| compound | symmetry | case | measured | theory | remark | result |
|---|---|---|---|---|---|---|
| Ir4Pd | I4/m | - | - | PBEsol | - | near-Fermi-level density of states (DOS, window half-width ≈ 0.4 eV) 1.075 states/eV per atom; maximum zone-centre phonon frequency ω_max of the modelled cell 215.9 1/cm |
| Sn4Ge3PbSi2 | R3m | - | - | MS2 | doubtful: it includes the strain energy of another functional's geometry | enthalpy of mixing ΔH_mix from the R3m end members Sn₄Ge₃Si₃ and Sn₄Ge₃Pb₃ 46.63 meV/atom |
| HfTiN₂S | I4mm, no. 107 | (001) plane strained biaxially by +1% | - | r2SCAN | - | mean atomic volume 19 A^3/atom |
| HfZrCo₂Zn | C2, no. 5 | - | - | r2SCAN | - | near-Fermi-level density of states (DOS, window half-width ≈ 0.4 eV) 0.823 states/eV per atom |
| AgAlSnTe₄ | I4̄, no. 82 | - | - | PET-OMat-S+D3(BJ) (machine-learned potential) | doubtful | average lattice thermal conductivity at 300 K 1.501 W/(m K); basal-plane (⊥ c) lattice thermal conductivity at T = 300 K 1.456 W/(m K); κ_ph ∥ c at 300 K 1.591 W/(m K); directionally averaged lattice thermal conductivity at 300 K without isotope scattering 1.514 W/(m K) |
| Rb₃TaO₈ | I4̄2m, no. 121 | - | volume 16.76 Å³/atom (diffraction) | LDA | - | mean atomic volume 15 A^3/atom |
| Cu₃AlNi₂ | P3m1, no. 156 | - | - | PET-OMat-S (machine-learned potential) | - | ΔH_f 0.0 eV per atom |
| ordered Sn₀.₅Ge₀.₅ | P6̄m2, no. 187 | uniaxial strain ε = -1.5% along [0001] | - | r2SCAN | - | mean ε_trans 0.239 % |